Computed values

1. orthorhombic ZnSnAsP (space group I212121): DFT (r2SCAN) density 5.04 g/cm^3, decomposition energy ΔEd (compound minus competing phases) 5 meV/atom, atomisation energy per atom 3.01 eV/atom
2. Zn3O(SO4)2 (space group P21/m): DFT (r2SCAN) cell volume per atom 12.3 Å³/atom; vs experimental value: volume 12.29 Å³/atom (diffraction)
3. larnite (calcium orthosilicate), temperature: 300: hybrid DFT (HSE06) HSE06 lattice thermal conductivity κ_lat in the c direction at 300 K from the phonon Boltzmann equation 2.23 W m⁻¹ K⁻¹
4. orthorhombic LiGaTeS (space group Pna21): DFT (r2SCAN) shear modulus of elasticity 18 GPa, E-modulus 45 GPa
5. orthorhombic LaSb3O9 (space group Cmcm): r²SCAN+D4 formation energy -2.06 eV/atom
6. triclinic V2Si2O7 (space group P-1): r²SCAN+U (remark: without scattering by spins) κL along a at 300 K (BTE, r2SCAN+U) 7.44 W m⁻¹ K⁻¹, lattice contribution to the thermal conductivity along b at 300 K (Peierls–Boltzmann equation, r2SCAN with a Hubbard U correction) 7.31 W m⁻¹ K⁻¹, c-axis lattice thermal conductivity at 300 K from the Boltzmann transport equation with r2SCAN+U 7.45 W m⁻¹ K⁻¹, largest principal value of the r2SCAN+U BTE lattice thermal conductivity tensor at 300 K 7.51 W m⁻¹ K⁻¹, average κL at 300 K without isotope scattering (r2SCAN+U, phonon BTE) 7.41 W m⁻¹ K⁻¹
7. rhombohedral ordered Mg0.8Zn0.2Se (space group R3m): r²SCAN+rVV10 density 3.66 g/cm^3, decomposition energy ΔEd (compound minus competing phases) 30 meV/atom, atomisation energy per atom 3.56 eV/atom
8. tetragonal ditantalum boride (Ta2B) (space group I4/mcm), (001) surface: DFT (r2SCAN) electron work function 5.13 eV